We ran HSE06 on Ag$_{2}$SiSTe$_{2}$ in Cmc2$_{1}$ and found that its calculated band gap is 1.38 eV.
When InGaGe2Te6 in P312 is calculated with rVV10, the calculated band gap is 0.00 eV.
We ran TASK on CrMn$_{2}$Si in P4/mmm and found that its calculated band gap is 0.00 eV.
We ran HSE06 on ScTiP in P4/nmm and found that its calculated band gap is 0.00 eV.
We ran rev-vdW-DF2 on the (110) surface of CaPtPdIn in F-43m (9.4 Å film) and found that its calculated band gap is 0.00 eV.
When the (10-11) surface of TaCo6Si6 in P6/mmm (10.9 Å film) is calculated with BEEF-vdW, the calculated band gap is 0.00 eV.
When the (101) surface of Mg3Ge2 in P43212 (9.9 Å film) is calculated with rMS-RPBEl, the calculated band gap is 0.00 eV.
When Hf$_{2}$ZrTiSe$_{8}$ in P2 is calculated with HSE06+D3, the calculated band gap is 0.74 eV.
We ran HSE06 on a (100) film of Cu5Zn2Al (about 7 Å thick ({110} on the underlying tetragonal axes), with In for the outermost Al) and found that its calculated band gap is 0.00 eV.
When the (100) surface of YbCuAs2 in P4/nmm (5.8 Å film) is calculated with HSE06, the calculated band gap is 0.00 eV.
When the (110) face of Mg$_{3}$Zn$_{2}$Sn in P4/mmm (7.0 Å film) is calculated with r²SCAN, the calculated band gap is 0.00 eV.
When the (100) surface of In3AsSb2 in C2/m (9.1 Å film) is calculated with HSE06, the calculated band gap is 0.00 eV.
When the (110) face of Y$_{3}$CoTe in P2$_{1}$/m (13.8 Å film) is calculated with HSE06, the calculated band gap is 0.00 eV.
We ran HSE12 on barium magnesium tetrafluoride (BaMgF$_{4}$) in Cmc2$_{1}$ and found that its calculated band gap is 9.76 eV. In experiments on BaMgF4 (Cmc21), the optical gap is 9.5 eV (absorption onset from transmission and excitation spectra).
We ran HISS on orthorhombic Li2RbF3(100) in Immm (7.7 Å thick) and found that its calculated band gap is 8.48 eV.
We ran HSE06 on PdNiGe$_{2}$ in P2$_{1}$/m and found that its calculated band gap is 0.00 eV.
We ran LDA on the (010) face of CsTlF$_{2}$ in C2/m (8.3 Å film) and found that its calculated band gap is 3.79 eV.
We ran SCAN on MgAgInSe3 in Cm and found that its calculated band gap is 0.57 eV.
We ran HISS on Ti2PdCu2Zn2 in R-3m and found that its calculated band gap is 0.00 eV.
When the (11-20) surface of SrBeSbH in P3m1 (12.6 Å film) is calculated with HSE06, the calculated band gap is 1.71 eV.
When MgBe$_{2}$Zn$_{2}$S$_{5}$ in R3m is calculated with N12-SX, the calculated band gap is 4.08 eV.
When the (110) face of Hf$_{2}$Pt$_{3}$Pd in P4mm (7.2 Å film) is calculated with r²SCAN, the calculated band gap is 0.00 eV.
We ran r²SCAN on the (110) face of MgZr$_{4}$Zn in P4/mmm (6.6 Å film) and found that its calculated band gap is 0.00 eV.
When Y$_{6}$CoNiTe$_{2}$ in Pm is calculated with HSE06, the calculated band gap is 0.00 eV.
We ran HISS on a slab cut parallel to the (100) plane of Fe$_{2}$Pt$_{2}$Ni$_{5}$ (about 12 Å thick (on the ordered crystal's own axes), with Mn for the outermost Ni) and found that its calculated band gap is 0.00 eV.
When the (11$\bar{2}$0) face of BaVAsO$_{6}$ in P312 (5.0 Å film) is calculated with SCAN, the calculated band gap is 3.36 eV.
We ran r²SCAN on FePdPt$_{3}$ in P$\bar{1}$ and found that its calculated band gap is 0.00 eV.
When the (11$\bar{2}$0) face of Hf$_{4}$C$_{2}$AsSe in P$\bar{6}$m2 (8.5 Å film) is calculated with HSE06, the calculated band gap is 0.00 eV.
When the (010) face of Sc$_{2}$AlNbO$_{7}$ in Cm (13.3 Å film) is calculated with HSE06, the calculated band gap is 5.44 eV.
We ran HSE06 on MoRhPt in I4mm and found that its calculated band gap is 0.00 eV.
We ran HSE06 on the (11$\bar{2}$0) face of LaNiGa in P6$_{3}$/mmc (4.3 Å film) and found that its calculated band gap is 0.00 eV.
When the (10$\bar{1}$0) face of HfZr$_{2}$ in P6/mmm (4.3 Å film) is calculated with HSE06, the calculated band gap is 0.00 eV. In experiments on bulk HfZr2 (phase not stated), the band gap is 0 eV (a metal, no gap).